GaSnSr2 [Amm2, #38]
functional: r²SCAN+rVV10
atomic volume: 32.5 Å³ per atom

Hg3In2Te5Br2 [Imm2]
functional: r²SCAN+rVV10
atomic volume: 35.7 Å³ per atom

rock salt SnTe [Fm-3m, #225], no spin
functional: r²SCAN
atomic volume: 32.3 Å³ per atom
experiment: SnTe (Fm-3m): volume 31.11 Å³/atom (diffraction)

tetragonal BaTiO3 [P4mm]
functional: r²SCAN+rVV10
atomic volume: 12.8 Å³ per atom
experiment: volume 12.86 Å³/atom (diffraction)